First-principles data

formula	space group	system	functional	remark	result	measured
AuS	F-43m	-	DFT (PBE)	-	mean atomic volume 22.9 Å^3/atom	-
Pb2Cd2SnS5	R3m	-	DFT (PBEsol)	doubtful	CBM effective mass 0.21 m_e	-
Cs2RbGe3I9	P-3m1	-	DFT (PBE)	-	C13 12.77 GPa; C33 28.54 GPa; C44 12.87 GPa	-
K3TaNb2O9	P4/mmm	-	DFT (PBEsol)	-	CBM effective mass 0.39 m_e	-
CsGaS2-mC16	-	ε_[010] = -0.5%, uniaxial	DFT (PBE)	-	lattice parameter along the a axis 7.752 Å; b-axis lattice constant 12.33 Å; unit-cell edge length c 6.009 Å; crystal density 3.349 g cm⁻³; ⟨dNN⟩ 2.671 Å; distance from sulfur to the closest atom in its first coordination shell 2.325 Å	CsGaS2 (monoclinic TlGaSe2 type, layered, C2/c): a = 10.572, b = 10.571, c = 16.085 Å (single crystal, 293 K, single-crystal XRD, on the paper's own axes)
Cd2CuTi	P4/mmm	under 16 GPa	DFT (PBEsol)	doubtful	crystal density 9.197 g cm⁻³	-
NaBiTi2O6	P4mm	(001) plane strained biaxially by +1.5%, remaining dimensions unchanged	DFT-LDA	without LO-TO splitting	highest-frequency Γ mode without LO–TO splitting 772 cm^-1	-
VNbO4	P-421m	-1.6% equibiaxial strain in (110)	DFT (PBEsol)	-	theoretical band gap Eg 0.00 eV	-
ordered Cd0.5Zn0.5Se	P3m1	-	r2SCAN meta-GGA	-	Hill shear modulus 20.35 GPa; Hill-averaged Young's modulus 54.53 GPa; energy relative to the R3m phase 2.27 meV atom⁻¹; Hill-averaged Poisson ratio 0.340; aggregate compressional wave velocity VP 3.921 km/s	-
BiSbSe2Te	R3m	-0.75% biaxial strain in the (0001) plane	PBE+D3(BJ)	-	mean atomic volume 28.7 Å^3/atom	-
ordered Cd0.25Zn0.75S0.25Te0.75	Pm	(001) plane strained biaxially by +2%, remaining dimensions unchanged	Stillinger-Weber (force field)	-	E_strained − E_unstrained 8.838 meV atom⁻¹; mean in-plane normal stress in the tension-positive convention 2.473 GPa	-
RuNiSi4	R-3m	under 1.5 GPa	DFT (PBEsol)	-	volumetric strain -0.897 %	-